Computed values

Hf3InN4 [Pm-3m, cubic] by MACE-MPA-0 (machine-learned potential) → wavenumber of the lowest-lying optical phonon at the Brillouin zone centre (negative if imaginary) 87.01 cm^-1
SrCaPCl [P4/mmm, tetragonal] by WC → formation energy per atom -1.73 eV atom⁻¹
Ti3Co3Ge2Si [P-6, hexagonal], [11-20]–[1-100] shear strain: +1.5% by RPBE → calculated band gap 0.00 eV
YbMg2SbBi [P3m1, trigonal], -2.25% [0001] uniaxial strain, lateral dimensions fixed by SevenNet-l3i5 (machine-learned potential) → ΔE vs. the undeformed cell 2.776 meV per atom, axial stress under uniaxial loading (tensile positive) -1.313 GPa
ordered Sn0.5Si0.5O2 [Cmmm, orthorhombic] by PBEsol → calculated Eg^dir 2.363 eV
hcp Nb by AM05 → DOS within ~0.2 eV of EF 1.342 states/eV per atom
TaHf2VC2 [Cm, monoclinic], in the TaNb2VC2 lattice by PBE → average distance from each atom to its closest neighbor 2.127 angstrom, average nearest-neighbor distance at the 3-coordinate Hf site 2.239 angstrom
In2GaP3 [P3m1] by GFN1-xTB (tight binding) → volume 24.9 Å³/atom
NiAs-type IrSn by PBEsol → DOS within ~0.2 eV of EF 0.419 states/eV per atom, mean Fermi velocity ⟨vF⟩ 7.127 10⁵ m/s
CaB6 [Pm-3m, cubic], -2.25% [001] uniaxial strain by MACE-MPA-0+D3(BJ) (machine-learned potential) → volume 9.7 Å³/atom; vs measured: unstrained CaB6 (Pm-3m): volume 10.21 Å³/atom (diffraction)
SrZrCo4As4 [C2/m, monoclinic], FM state by WC → magnetic moment 0.27 μ_B/atom
GeSe, sheet, uniaxially strained by +0.75% along a shortest lattice vector by revTPSS → effective mass of electrons 0.17 m_e
hexagonal WO3 [P6/mmm] by PET-OMAD-S (machine-learned potential) → compression modulus 177 GPa; vs measured: WO3 (P21/c): bulk modulus 27 GPa
WMoSe2Te2 [P-6m2, hexagonal] by rVV10 → C33 53.28 GPa, C44 15.17 GPa, Poisson's ratio from the Hill-averaged bulk and shear moduli 0.230
zincblende GaAs [F-43m, cubic], [110]–[001] shear strain: +2.25% by r2SCAN+D3(BJ) → ΔE vs. the undeformed cell 2.120 meV per atom, shear component of the stress tensor 1.369 GPa
ZnScAlO4 [R3m, rhombohedral], under 4 GPa by MACE-MPA-0+D3(BJ) (machine-learned potential) → volume 10.7 Å³/atom
Al2AsSb [R3m], +2.4% biaxial strain in the (10-10) plane by LDA → volume 26.1 Å³/atom
SiS2 [P6_3/mmc, hexagonal] by PET-MAD-S 1.6 (machine-learned potential) (remark: doubtful: it includes the strain energy of another functional's geometry) → total energy with respect to the I-42d structure 615.9 meV per atom
fcc Mg by PBEsol+D3(BJ) → compression modulus 41 GPa; vs measured: Mg (hcp, P63/mmc): bulk modulus 36 GPa
H3AlO3 [P212121], +2% biaxial strain in the (001) plane, other dimensions held by PBE0@PBE → calculated band gap 8.07 eV
Al4TeSeS2 [P3m1, trigonal] by LAK → effective mass of electrons 0.83 m_e
chalcopyrite MgSiN2, ε_biax = -2.4% in the (001) plane by r2SCAN+D4 → ΔE vs. the undeformed cell 7.503 meV per atom, avg. in-plane stress (+ = tension) -4.830 GPa
Y3In2Al2GaN8 [Cm, monoclinic], +2.4% [100] uniaxial strain by PBEsol → harmonic mean of the directional hole effective masses 1.138 m_e, ΔE vs. the undeformed cell 5.712 meV per atom, axial stress under uniaxial loading (tensile positive) 6.126 GPa
Sr2HfTiO6 [P4/mmm, tetragonal], +0.5% [100] uniaxial strain by PBEsol (remark: doubtful) → harmonic mean of the directional hole effective masses 1.252 m_e
Heusler TiCo2Sn [Fm-3m, cubic] by r2SCAN (remark: doubtful) → DOS within ~0.2 eV of EF 0.210 states/eV per atom, spin polarisation of the electronic states near the Fermi level 99.27 %
Ga4Al3As6Sb [I-4m2, tetragonal] by PBE+D3 → harmonic mean of the directional hole effective masses 0.120 m_e
RuIr [Pm-3m, cubic] by LDA → magnetic moment 0.00 μ_B/atom
Si2CGe [Pmn2_1, orthorhombic], ε_biax = +1.5% in the (001) plane by PET-MAD-S 1.6 (machine-learned potential) → volume 15.0 Å³/atom
Hf2ZrGeO8 [Pmm2, orthorhombic] by PBE → harmonic mean of the directional hole effective masses 1.399 m_e
ZnF2 [Fm-3m, cubic], under 2.5 GPa by GW (G0W0@PBEsol) → calculated band gap 6.54 eV; vs measured: ZnF2 (P42/mnm) at ambient pressure: band gap 7.0 eV
Ru2FeSi [Fm-3m, cubic] by PBE (remark: without LO-TO splitting) → ω_max(Γ) 290 cm^-1
MgCdSn2O6 [R3, rhombohedral], ε_biax = +1.5% in the (11-20) plane by SevenNet-l3i5+D3(BJ) (machine-learned potential) → ΔE vs. the undeformed cell 3.666 meV per atom, avg. in-plane stress (+ = tension) 3.115 GPa